tetragonal Hf4CN2 (I-4m2) | DFT (PBEsol) | N(E) within ~0.2 eV of E_F 0.561 states/eV per atom
monoclinic Hf2ZrS2Se4 (Cm) | r2SCAN+D3(BJ) (remark: doubtful) | electron effective mass 0.57 m_e
Pb3ZrRu2O9 (Cmmm) | r2SCAN meta-GGA | N(E) within ~0.4 eV of E_F 0.242 states/eV per atom | degree of spin polarisation around E_F -85.25 % | maximum local spin moment 1.087 Bohr magnetons
ilmenite-type ZnSnO3 (R-3) | DFT (PBEsol) | lattice parameter along the a axis 5.312 angstrom | unit-cell parameter c 14.04 angstrom [observed: a = 5.284, c = 14.091 Å (powder, X-ray diffraction)]
rhombohedral ordered Hf0.5Zr0.5C (R-3m), +2% biaxial strain in the (0001) plane | DFT (PBEsol) | N(E) within ~0.2 eV of E_F 0.148 states/eV per atom
TiO2-II (Pbcn), -0.8% uniaxial strain along [001] | GFN1-xTB (tight binding) | computed E_g^dir 2.045 eV [observed: unstrained TiO2 (anatase, I41/amd): smallest direct gap = 3.5 eV]
spinel Ni2GeO4, +1.6% biaxial strain in the (001) plane | DFT (PBEsol) | m_h* (harmonic average over directions) 1.587 m_e | maximum local spin moment 1.540 Bohr magnetons | strain-induced change in total energy 4.323 meV/atom | average in-plane normal stress (+ tensile, − compressive) 4.471 GPa [observed: unstrained Ni2GeO4 (cubic, Fd-3m): ordered moment = 2.2 μB (for Ni, 4.2 K)]
tetragonal TaMoO4 (I41md) | DFT (PBEsol) | volume 11.3 Å3/atom